DFT (PBE) gives Ru3Pt (No. 187) (constrained to the Ru3Cu lattice) a density of electronic states g(E) within roughly 0.2 eV on either side of the Fermi level of 0.754 states/eV per atom and a ⟨v_F⟩ of 5.274 10⁵ m/s. DFT (PBEsol) predicts that rhombohedral barium titanium oxide (+1% isotropic strain within the (0001) plane) has a V/N of 13.0 Å^3/atom. In the lab, unstrained BaTiO3 (R3m) shows a volume of 12.84 Å³/atom (diffraction). DFT (LDA) predicts that LiAg (No. 166) has a V/N of 14.3 Å^3/atom. When LiAg (Pm-3m) is measured, the volume is 15.90 Å³/atom (diffraction). GFN1-xTB (tight binding) gives 2H-silicon carbide (No. 186) (under an applied pressure of 6 GPa) a lowest zone-center optical phonon frequency (negative if imaginary) of 230.9 cm-1. PBE0@PBE predicts that low cristobalite (silicon dioxide) has a theoretical minimum direct energy gap of 8.171 eV. Measurements on SiO2 (P42/mnm) find an optical gap of 8.75 eV (single crystal, 290 K, optical absorption threshold). DFT (r2SCAN) predicts that YTiGa (No. 129) has a theoretical bandgap of 0.00 eV. SevenNet-0 (machine-learned potential) gives HfRuTi2N4 (No. 99) (remark: doubtful: it relaxed to a cell whose proportions differ from the given one's by over 8%) a C11 of 403.8 GPa, a C12 of 220.5 GPa, a C13 of 171.1 GPa, a C33 of 254.1 GPa and a C44 of -0.20 GPa. rev-vdW-DF2 predicts that half-Heusler lithium zinc phosphide (uniaxial strain ε = -0.5% along [001]) has an energy difference ΔE with respect to the unstrained lattice of 0.135 meV atom⁻¹ and a tension-positive uniaxial stress of -0.551 GPa. GFN1-xTB (tight binding) gives copper (under an applied pressure of 1.5 GPa) a V/N of 13.7 Å^3/atom. Experimentally, Cu (Fm-3m) at ambient pressure has a volume of 11.58 Å³/atom (diffraction). DFT (PBE) gives molybdenum a density of electronic states g(E) within roughly 0.4 eV on either side of the Fermi level of 0.652 states/eV per atom. PBE+D3 predicts that sodium selenide (No. 225) (constrained to the Na2S lattice) has a theoretical bandgap of 2.54 eV. DFT (LDA) gives alpha-aluminum trifluoride (No. 167) a theoretical bandgap of 7.61 eV. Experiment gives it a band gap of 11.0 eV (approximate value). PBEsol on HSE06 bands+SOC predicts that ScInAlN3 (No. 156) has a direction-averaged μ_e at 300 K of 178.6 cm²/(V s), an electron mobility in the ab plane at 300 K of 185.5 cm²/(V s), a mobility of electrons parallel to the c axis at T = 300 K of 164.7 cm²/(V s), a longitudinal electron mobility (parallel to stress, 300 K) of 164.7 cm²/(V s), an average μ_e perpendicular to the stress direction at T = 300 K of 185.5 cm²/(V s) and a directionally averaged hole mobility at 300 K of 81.98 cm²/(V s). DFT (r2SCAN) predicts that löllingite (iron diarsenide) (uniaxial strain ε = +3% along [100]) (remark: doubtful) has a directionally averaged hole effective mass (harmonic mean) of 0.690 m_e. PW91 predicts that lonsdaleite silicon (+2% isotropic strain within the (0001) plane) has an energy difference ΔE with respect to the unstrained lattice of 10.84 meV atom⁻¹ and a half-trace of the in-plane stress tensor (compression negative) of 3.964 GPa. DFT (r2SCAN) predicts that Mo2AsP (No. 187) has a density of electronic states g(E) within roughly 0.2 eV on either side of the Fermi level of 0.418 states/eV per atom, a ⟨v_F⟩ of 5.788 10⁵ m/s, a Voigt–Reuss–Hill shear modulus of 130.4 GPa, an isotropic Young's modulus in the Voigt–Reuss–Hill (VRH) scheme of 324.7 GPa, a C11 of 326.5 GPa and a C12 of 116.1 GPa.